Computed values

crystal	space group	system	functional	remark	result	measured
tetragonal Mg5LaAg4	P4/mmm, tetragonal	V_La[0] center, supercell of 40 atoms	r²SCAN+D3(BJ)+SOC	-	electronic density of states near the Fermi level (within about 0.4 eV) 0.375 states/eV per atom	-
monoclinic Ta12Ag2Ir13	C2, monoclinic	dopants on mutually distant sites	HISS	-	electronic density of states near the Fermi level (within about 0.4 eV) 0.339 states/eV per atom	-
KTlS	P21/m	(100) surface, 5.6 Å film	HSE	-	ionization potential (IP) 3.86 eV	-
ScZr2P	Cmcm	(010) surface, 10.4 Å film	MS-PBEl	-	electronic density of states near the Fermi level (within about 0.2 eV) 1.052 states/eV per atom	-
auricupride (AuCu3)	-	Pt_Au center, 1 of 8 replaced	PET-OMat-S (machine-learned potential)	-	energy of substitution -0.47 eV	-
cubic sodium hydride	Fm-3m, cubic	-	r²SCAN+D3(BJ)	-	mean atomic volume 13.3 A^3/atom	volume 14.53 Å³/atom (diffraction)
CaOF	C2/m	P substituting for O, 1 in 8	r²SCAN+D4	-	energy of substitution 3.67 eV	-
Zr3PtN	Cmcm	(110) surface, 12.8 Å film	HSE	-	work function 3.19 eV	-
tetragonal Ir2Ni3Cu3Al8	P4mm, tetragonal	Zn_Cu center (next to 8 Al, 1 Cu and 5 Ir), 1 of 6 replaced	optPBE-vdW	-	electronic density of states near the Fermi level (within about 0.4 eV) 0.334 states/eV per atom	-
Zr8C3N2	C2/m	neutral O interstitial, 26-atom cell, from the pure elements	GAM	doubtful: it includes the strain energy of another functional's geometry	defect formation enthalpy ΔH_f -4.51 eV	-
Ba2OsInO6	Fm-3m	-	AM05	not the ground state	maximum site-projected spin moment 1.807 μB	-
tetragonal ScHf2Si2 (100) surface	P4/mbm, tetragonal	film 14.0 angstroms in thickness	GGA-PBEsol	-	work function 3.77 eV	-
rhombohedral PdNiF2 (11-20) surface	R-3m, rhombohedral	film 7.1 angstroms in thickness	GGA-PBEsol	-	electronic density of states near the Fermi level (within about 0.2 eV) 0.890 states/eV per atom; degree of spin polarisation around E_F -44.59 %; maximum site-projected spin moment 1.492 μB	-
ScZrPtPd	-	(110)-oriented film, thickness t ≈ 9 Å	rVV10	-	work function 3.90 eV	-
tetragonal La2Pd2In	P4/mbm, tetragonal	V_La[0] center, 30-atom host supercell, chemical potentials taken from the elemental phases	LAK	doubtful: it includes the strain energy of another functional's geometry	defect formation enthalpy ΔH_f 2.49 eV	-
monoclinic PtPd3As	C2/m, monoclinic	-	LAK	-	electronic density of states near the Fermi level (within about 0.4 eV) 0.451 states/eV per atom	-
monoclinic AuZn5 (010) surface	P21/m, monoclinic	film 12.0 angstroms in thickness	HSE12s	-	work function 3.91 eV	-
cubic ordered In0.875Al0.125	Fm-3m, cubic	-	r²SCAN	doubtful	electronic density of states near the Fermi level (within about 0.4 eV) 0.546 states/eV per atom	-
magnesium telluride	-	(010)-oriented film, t ≈ 14 Å, outermost Te atoms replaced with S	HSE12	-	electron affinity (EA) 3.10 eV	-
BaYZn2Ge2	-	(11-20)-oriented film, around 8 Å in thickness, indices relative to the ordered structure's axes	DFT-LDA	-	electronic density of states near the Fermi level (within about 0.2 eV) 0.674 states/eV per atom	-
orthorhombic Hf2ZrN	Cmmm, orthorhombic	B_N center, 1 of 9 replaced	N12	-	electronic density of states near the Fermi level (within about 0.4 eV) 0.608 states/eV per atom	-
Hf3SnSe6Te2	Cm	sheet, 1 layer	HSE06+D3(BJ)	doubtful	work function 5.58 eV	-
rhombohedral ordered PbSnSe0.5Te1.5	R3m, rhombohedral	-	HSE	-	formation enthalpy -0.40 eV per atom	-
monoclinic Ta2ZnBr6	C2/m, monoclinic	-	DFT-LDA	doubtful: the average over energy may be far from the value at the Fermi level itself, and can even change the other way	electronic density of states near the Fermi level (within about 0.4 eV) 0.409 states/eV per atom	-
tetragonal LaRuNiAs2 (100) surface	P4/nmm, tetragonal	film 8.5 angstroms in thickness	BEEF-vdW	-	electronic density of states near the Fermi level (within about 0.2 eV) 0.787 states/eV per atom	-
rhombohedral Sc2VAlO6	R3, rhombohedral	Mn_V center, 1 of 4 replaced	r²SCAN	-	energy of substitution 1.74 eV	-
orthorhombic HfTi2N2 (100) surface	Immm, orthorhombic	film 9.3 angstroms in thickness	HSE	-	work function 3.13 eV	-
In4Al4PAs7	R3m	neutral As vacancy (site 5 of 7), 48-atom cell, from the pure elements	r²SCAN	doubtful	defect formation enthalpy ΔH_f 2.83 eV	-
Zr2Zn3Al2Sn	F222	-	r²SCAN	doubtful	E_mix (ref. Zr2Zn3Al3 and Zr2Zn3Sn3, both Pmmm) -24.96 meV per atom	-
K4PbF6	R-3c	neutral Pb vacancy, 44-atom cell	HSE	-	calculated widest DOS gap near the Fermi level E_F 3.868 eV; calculated gap between the highest occupied and lowest unoccupied levels 2.146 eV	-
tetragonal La6Sn3N2	I4/mmm, tetragonal	-	GGA-PBEsol	-	mean atomic volume 28.7 A^3/atom	-
tetragonal CoPtNi2	I4/mmm, tetragonal	Cu_Co center, 1 of 8 replaced	GGA-PBEsol	-	electronic density of states near the Fermi level (within about 0.4 eV) 1.303 states/eV per atom; degree of spin polarisation around E_F -55.21 %; total magnetization of the cell 25.34 μB; maximum site-projected spin moment 1.859 μB	-